DFT results

In the lab, GaP0.5As0.5 (alloy, F-43m) shows a band gap of 2.0 eV (300 K).
Q: What does HSE06 give for ordered GaP₀.₅As₀.₅ in F-43m?
A: The calculated energy gap is 1.9 eV.

Q: What does PET-OMat-S+D3(BJ) (machine-learned potential) give for Fe₂Si₃ in P-4c2 (remark: without LO-TO splitting)?
A: The highest phonon wavenumber at q = 0 (without LO–TO splitting) is 528 cm-1.

Task: estimate the r2SCAN result for K₆IrCrF₁₂ in R-3m (pressurized to 8 GPa).
Answer: largest atomic spin magnetic moment 2.729 Bohr magnetons

Q: What does r2SCAN give for an isolated sheet of InSe (-1.6% in-plane uniaxial strain perpendicular to the shortest lattice vector)?
A: The CBM depth below vacuum is 4.4 eV.

Q: What does PBE give for ordered Hf₀.₂₅Zr₀.₇₅S₂ in Amm2 (remark: doubtful: it includes the strain energy of another functional's geometry)?
A: The ΔH_f is -1.4 eV per atom.

Task: estimate the LDA result for P₂Se₅ in Fdd2.
Answer: CBM effective mass 0.51 m0

Q: What does MACE-MPA-0 (machine-learned potential) give for LaLuAl₂O₆ in P4/nbm (remark: without LO-TO splitting)?
A: The highest phonon wavenumber at q = 0 (without LO–TO splitting) is 800 cm-1.

Task: estimate the LDA result for InGaAl₂O₆ in R3 (-2.4% isotropic strain within the (10-10) plane).
Answer: mean atomic volume 9 A^3/atom

Q: What does MACE-MPA-0 (machine-learned potential) give for NbMoN2 in P-6m2?
A: The bulk elastic modulus is 339 GPa.

Q: What does SevenNet-0 (machine-learned potential) give for CrHfC₂ in R-3m?
A: The ΔH_f is -0.4 eV per atom.

Q: What does r2SCAN give for RuCoAl₂ in P4/mmm (applied [110]–[001] shear of +6.75%)?
A: The average nearest-neighbor distance is 2.424 angstrom, the shortest Co–X distance (X in the first shell) is 2.406 angstrom and the maximum first-shell Co–neighbour separation r_max is 2.589 angstrom.

Task: estimate the PBE result for Cs2SnI6 in Fm-3m (+0.5% biaxial strain in the (110) plane).
Answer: energy relative to the unstrained structure 0.100 meV atom⁻¹ and mean in-plane normal stress in the tension-positive convention 0.066 GPa